First-principles data

| compound | symmetry | case | experiment | theory | result |
|---|---|---|---|---|---|
| Gd2Cu2Pb | P4/mbm, no. 127 | - | - | PBE+U | lattice constant a 7.557 Å; lattice constant c 3.981 Å |
| orthorhombic tridymite (SiO2) | C2221, no. 20 | +1.2% isotropic strain within the (001) plane | SiO2 (C2221): a = 5.034, b = 8.755, c = 8.212 Å (diffraction, on the paper's own axes); unstrained SiO2 (α-tridymite, C2221): density 2.26 g/cm³ (natural mineral) | PBE | lattice constant a 5.109 Å; lattice constant b 9.030 Å; lattice constant c 8.390 Å; density 2.062 g/cm³; mean distance to the nearest neighbour 1.620 Å; shortest distance from Si to its first shell of neighbours 1.616 Å |
| Li3SbAs2Cl2 | Fmm2, no. 42 | under 3 GPa | - | PBEsol | lattice constant a 7.929 Å; lattice constant b 10.83 Å; lattice constant c 6.852 Å; density 4.100 g/cm³; mean distance to the nearest neighbour 2.591 Å |
| MoReS4 | C2/m, no. 12 | uniaxial [001] strain of +1% | - | r2SCAN+D3(BJ) | lattice constant a 25.09 Å; lattice constant b 3.138 Å; lattice constant c 5.564 Å; density 6.375 g/cm³; mean distance to the nearest neighbour 2.383 Å; shortest distance from S to its first shell of neighbours 2.367 Å |